DFT results

| Formula | Symmetry | measured | Method | Result |
|---|---|---|---|---|
| Li5CdGeBi | R3m, rhombohedral | - | HSE | computed lowest direct bandgap 0.49 eV; theoretical density 5.04 g/cm³; ΔE vs. competing phases 21 meV per atom |
| CsKTeI4 | Pmmm, orthorhombic | - | HSE | computed lowest direct bandgap 1.85 eV |
| Sr2BN2I | P-6m2 | - | HSE | computed lowest direct bandgap 4.11 eV |
| CsMnF4 | P4/mbm | - | GGA-PBE | computed lowest direct bandgap 1.33 eV |
| Li7O2F3 | P3m1, trigonal | - | HSE | computed lowest direct bandgap 6.14 eV |
| Na2AgPbF8 | P4, tetragonal | - | r²SCAN | computed lowest direct bandgap 1.20 eV |
| K2P4O11 | Pba2, orthorhombic | - | r²SCAN | computed lowest direct bandgap 5.91 eV |
| Ge2SiO6 | C2, monoclinic | - | HSE | computed lowest direct bandgap 6.18 eV |
| Mn2FeF6 | P42/mnm, tetragonal | - | r²SCAN+U | computed lowest direct bandgap 2.86 eV |
| Na3Cr2Ti3O10 | P2/m, monoclinic | - | r²SCAN+U | computed lowest direct bandgap 0.59 eV |
| cubic perovskite RbPaO3 | - | - | HSE | computed lowest direct bandgap 5.23 eV |
| CuW3TeI5 | P-1 | - | HSE | computed lowest direct bandgap 2.34 eV |
| α-silver(II) fluoride | - | band gap = 2.2 eV (alpha-AgF2, ceramic, spectroscopic ellipsometry) | r²SCAN | computed lowest direct bandgap 0.89 eV |
| RbYCo2O5 | P4/mmm, tetragonal | - | r²SCAN+U+rVV10 | computed lowest direct bandgap 0.80 eV |
| Cs2LaLuO4 | C2/m, monoclinic | - | HSE | computed lowest direct bandgap 3.90 eV |
| CuFe2AuTe4 | I-42m, tetragonal | - | HSE | computed lowest direct bandgap 1.26 eV |
| Li4CrS2Br3 | P-3m1, trigonal | - | r²SCAN | computed lowest direct bandgap 1.84 eV |
| KNaZnSn | Pmmn, orthorhombic | - | HSE | computed lowest direct bandgap 0.34 eV |
| Hg2WO4 | C2/c | - | HSE | computed lowest direct bandgap 2.87 eV |
| potassium tetrafluoroaurate (KAuF4) | Pm-3m, cubic | - | HSE | computed lowest direct bandgap 4.86 eV |
| potassium cuprate(III) (KCuO2) | Cmcm, orthorhombic | - | GGA-PBE | computed lowest direct bandgap 1.22 eV |
| iron(II,III) oxide (Fe3O4) | Imma, orthorhombic | - | r²SCAN+U | computed lowest direct bandgap 0.65 eV |
| K2AuSb | Cmcm, orthorhombic | - | HSEsol | computed lowest direct bandgap 1.50 eV; theoretical density 4.96 g/cm³; ΔE vs. competing phases -40 meV per atom |
| Cs2BaI4 | Cc, monoclinic | - | HSE | computed lowest direct bandgap 4.77 eV |